Simulation summary

| Formula | Space group | System | Functional | Remark | Result | experiment |
|---|---|---|---|---|---|---|
| ordered Ge<sub>0.125</sub>Si<sub>0.875</sub> | #31 | P atom occupying a Ge lattice site, 1 in 4 | DFT-PBEsol | doubtful | substitution energy 0.09 eV | - |
| ordered CaY<sub>2</sub>Al<sub>0.5</sub>Ga<sub>0.5</sub>O | #139 | - | HISS | - | D(E) averaged from about 0.4 eV below to about 0.4 eV above E<sub>F</sub> 0.359 states/eV per atom; G<sub>H</sub> 60.65 GPa; modulus of elasticity (Hill average) 145.5 GPa; Γ-point frequency of the computational cell's topmost phonon branch 418.2 cm^-1; Poisson's ratio (Voigt–Reuss–Hill average) 0.200; v<sub>L</sub> (polycrystal) 6.013 km/s | - |
| CrIr3 | Pm-3m | Ti substituting for Cr, 1 in 8 | DFT-PBEsol | - | D(E) averaged from about 0.4 eV below to about 0.4 eV above E<sub>F</sub> 0.756 states/eV per atom; spin polarization near E<sub>F</sub> 33.97 %; total spin moment m<sub>s</sub> of the cell 7.693 μ_B; largest single-site spin moment (m<sub>max</sub>) 1.663 μ_B | - |
| Cu<sub>2</sub>In<sub>2</sub>Sb | #12 | - | DFT-HSE06 | - | D(E) averaged from about 0.4 eV below to about 0.4 eV above E<sub>F</sub> 0.319 states/eV per atom | - |
| ordered Pt<sub>2</sub>AgSe<sub>1.5</sub>S<sub>1.5</sub> | #156 | - | evGW0@r2SCAN | - | theoretical VBM–CBM gap 0.18 eV | - |
| NbIr3 | P63/mmc | (0001) surface, 8.9 Å film | rVV10+SOC | - | workfunction 5.52 eV | - |
| Ag<sub>3</sub>Zn<sub>3</sub>Al | #176 | neutral Zn antisite on the Al site, 28-atom cell | DFT-r2SCAN | - | average outward relaxation of the first-neighbor shell around the defect 0.001 Å; maximum displacement of a host atom from its unrelaxed position 0.022 Å | - |
| Sn3Si13 | Cm | neutral Si vacancy (site 6 of 13), 48-atom cell | optPBE-vdW | - | theoretical energy gap between occupied and unoccupied states 0.000 eV | - |
| Mg6Rh2Pd | P-3m1 | - | DFT-HSE06 | - | D(E) averaged from about 0.2 eV below to about 0.2 eV above E<sub>F</sub> 0.196 states/eV per atom | - |
| KTlCl<sub>4</sub>(001) | #88 | 11.3 Å film | DFT-r2SCAN | - | electron affinity 5.06 eV | - |
| MoNi<sub>8</sub>(100) | #139 | 7.4 Å film | DFT-HSE06 | doubtful | workfunction 4.34 eV | - |
| Al4Si | I4/m | (100) surface, 12.5 Å film | DFT-HSE06 | - | workfunction 4.17 eV | - |
| MgFe<sub>2</sub>O<sub>4</sub> | #10 | - | PBEsol+DMFT | - | largest long-lived d-shell local moment in the paramagnetic state 4.621 μ_B; max. instantaneous d moment 4.656 μ_B | - |
| Sr2CoCuP2 | P-6m2 | - | MACE-MPA-0 (machine-learned potential) | without LO-TO splitting | ω<sub>max</sub>(Γ) 266 cm^-1 | - |
| Ti<sub>3</sub>Sb | #139 | Pb atom occupying a Sb lattice site, 1 in 9 | DFT-r2SCAN | - | substitution energy 1.08 eV | - |
| Li<sub>2</sub>ReBr<sub>6</sub> | #162 | ultrathin sheet, 1 layer | rVV10 | not the ground state | ionization energy 6.41 eV | - |
| GdPdSb<sub>2</sub> | #129 | - | DFT-r2SCAN | - | theoretical VBM–CBM gap 0.00 eV | - |
| Sr2IrN2 | I4/mmm | - | PET-MAD-S 1.6 (machine-learned potential) | - | volume per atom 19.3 A^3/atom | - |
| ThRuSi3 | I4mm | As substituting for Si (4-fold site), 1 in 15 | DFT-PBEsol | - | D(E) averaged from about 0.4 eV below to about 0.4 eV above E<sub>F</sub> 0.406 states/eV per atom | - |
| VSbRh6 | P4/mmm | - | PBEsol+DMFT | - | theoretical VBM–CBM gap 0.00 eV | - |
| Co7Ni2Cu | P3m1 | - | HISS | - | D(E) averaged from about 0.4 eV below to about 0.4 eV above E<sub>F</sub> 0.252 states/eV per atom; spin polarization near E<sub>F</sub> -13.33 %; largest single-site spin moment (m<sub>max</sub>) 2.204 μ_B | - |
| FeCo<sub>3</sub>Ni<sub>3</sub>(0001) | #176 | 10.0 Å film | EAM (force field) | - | E<sub>surf</sub> 1.79 J/m² | - |
| Nb4ZnSnC2 | P-6m2 | - | PET-MAD-S 1.6 (machine-learned potential) | - | volume per atom 15.1 A^3/atom | - |
| C15 Laves phase TaV<sub>2</sub> | - | Mn atom occupying a vanadium lattice site, 1 in 16 | AM05 | doubtful: it includes the strain energy of another functional's geometry | substitution energy -1.09 eV | - |
| Sb<sub>4</sub>O<sub>5</sub>Cl<sub>2</sub> | #14 | Se atom occupying a Cl lattice site, 1 in 8 | DSH | - | theoretical largest gap near E<sub>F</sub> 2.086 eV; theoretical energy gap between occupied and unoccupied states 1.899 eV; total spin moment m<sub>s</sub> of the cell 1 μ_B; largest single-site spin moment (m<sub>max</sub>) 0.479 μ_B | undoped Sb4O5Cl2 (monoclinic, P21/c): band gap = 3.37 eV (powder, UV-vis diffuse reflectance) |
| ordered Sc<sub>0.25</sub>In<sub>0.25</sub>Al<sub>0.5</sub>N(010) | #12 | 6.1 Å film | HISS | - | theoretical minimum direct energy gap 2.022 eV | - |
| PbCd<sub>3</sub>S<sub>4</sub>(010) | #8 | 6.3 Å film | DFT (LDA) | - | electron affinity 3.65 eV | - |
| Pb₂HfRuO₆ (lead hafnium ruthenium oxide) | I4/m | (100) surface, 11.3 Å film | DFT-PBEsol | - | net magnetic moment μ 0.20 Bohr magnetons per atom | - |
| CuBC4N4 | P-43m | Pb substituting for B, 1 in 4 | DFT-PBEsol | - | theoretical largest gap near E<sub>F</sub> 2.751 eV; theoretical energy gap between occupied and unoccupied states 0.000 eV | - |
| SrO<sub>3</sub>(100) | #41 | 17.6 Å film | DFT-r2SCAN | - | E<sub>surf</sub> 0.55 J/m² | - |
| PtCo<sub>7</sub>Si<sub>3</sub>Ge | #6 | neutral B interstitial defect, 24-atom cell | DFT-r2SCAN | - | maximum displacement of a host atom from its unrelaxed position 0.407 Å | - |
| Mn<sub>2</sub>Ge | - | (10-10) slab, about 14 Å thick, with Fe for the outermost Mn | DFT-PBEsol | - | workfunction 4.76 eV | - |